ZrSSe, 2D sheet / HSE06 / theoretical bandgap energy 1.26 eV
orthorhombic CoHfSi2 (space group #47) / r2SCAN / cell volume per atom 13.7 A^3/atom
cubic perovskite NiLaO3, under 3 GPa / PBEsol / cell volume per atom 10.7 A^3/atom; vs lab value: NiLaO3 (R-3c) at ambient pressure: volume = 11.25 Å³/atom (diffraction)
tetragonal ordered CsCl0.8I0.2 (space group #123) / PBE / elastic constant C33 24.56 GPa / elastic constant C44 2.58 GPa